Simulation summary

- ZrO2 [P42/nmc]: PBE volume 11 Å³/atom; vs experiment: volume = 11.13 Å³/atom (diffraction)
- Au: MACE-MPA-0 (machine-learned potential) volume 18 Å³/atom; vs experiment: volume = 16.88 Å³/atom (293 K, diffraction)
- Pb2SeTe [Imma]: HSE06 (remark: doubtful: it includes the strain energy of another functional's geometry) energy relative to the R-3m order 13.16 meV/atom
- PtCuAl3 [P-3m1]: revPBE density of states within about 0.2 eV of the Fermi level 0.173 states/eV per atom
- Cs4InNbBr12 [R-3m], uniaxial strain ∥ [11-20]: +0.8%: PBEsol hole mass (harmonic mean over directions) 2.228 m_e
- YHf2Zr [Pmm2]: r2SCAN (remark: without LO-TO splitting) top optical phonon 173 cm-1
- PtCo2Ni [P3m1], uniaxial strain ∥ [1-100]: -2.4%: PBE net moment 1.1 μB/atom
- Ga3AlN4 [Cm]: PBE+D3(BJ) volume 11 Å³/atom
- Au2Ag3In5Bi2 [Cm], using the Au2Ag3In5Sn2 cell parameters: optB88-vdW calculated band gap 0.0 eV
- ScSbSe2Te, two-dimensional (2D) nanosheet, +1% equibiaxial in-plane strain: TPSS (remark: doubtful) ionization energy 4.9 eV
- rutile SnO2 [P42/mnm], uniaxial strain ∥ [001]: -1.5%: LDA lowest optical phonon at the zone centre (negative if imaginary) 86.83 cm⁻¹
- Lu2MoN2O2 [P-6m2], pressurized to 2.5 GPa: PBE (remark: doubtful) spin polarisation near the Fermi level -40.93 %
- SnZnO2 [P4mm]: PBE+D3(BJ) (remark: doubtful) hole mass (harmonic mean over directions) 1.014 m_e
- CsRbGeI6 [F-43m]: PBEsol density 4.915 g/cm³, mean distance to the nearest neighbour 3.036 Å, lattice constant a 11.25 Å, mean distance from the Ge site to its 6 nearest neighbours 2.768 Å
- InGa3Al2N6 [P-4m2]: r2SCAN+D3(BJ)-ATM volume 12 Å³/atom
- cubic ZrN, uniaxial strain ∥ [111]: +2%: PET-OMat-S (machine-learned potential) volume 12 Å³/atom; vs experiment: unstrained ZrN (Fm-3m): volume = 11.99 Å³/atom (diffraction)
- wurtzite LiI, (0001) plane strained biaxially by -1.5%: PBEsol lowest optical phonon at the zone centre (negative if imaginary) 27.19 cm⁻¹, mean electronic relative permittivity 3.315, long-wavelength refractive index (mean over directions) 1.821, birefringence (extraordinary less ordinary index) 0.005; vs experiment: unstrained LiI (Fm-3m): refractive index = 1.96 (298 K, Eu-activated); unstrained LiI (phase not stated): electronic permittivity = 3.8 (square of refractive index)
- Cd2HgTe3 [P3m1]: MACE-MPA-0 (machine-learned potential) volume 37 Å³/atom
- Ge3C [P63mc], (0001) plane strained biaxially by +2.25%: GFN1-xTB (tight binding) density of states within about 0.2 eV of the Fermi level 0.126 states/eV per atom, energy relative to the unstrained cell 9.588 meV/atom, mean in-plane stress, positive in tension 3.446 GPa
- BaZn [Pm-3m]: r2SCAN volume 34 Å³/atom
- B2 RuTi [Pm-3m]: LDA energy of formation -0.8 eV/atom; vs experiment: formation enthalpy = -154 kJ/mol (by calorimetry)
- HfTi3NbN5 [R3m], (0001) plane strained biaxially by -0.5%: PBE lattice constant a 3.059 Å, lattice constant c 37.83 Å, density 7.883 g/cm³, mean distance to the nearest neighbour 2.153 Å, shortest distance from Hf to its first shell of neighbours 2.213 Å, longest distance from Hf to its first shell of neighbours 2.216 Å
- HfNbAlC [P-6m2]: PBEsol calculated band gap 0.0 eV
- TiTaC2 [R3m]: rev-vdW-DF2 volume 14 Å³/atom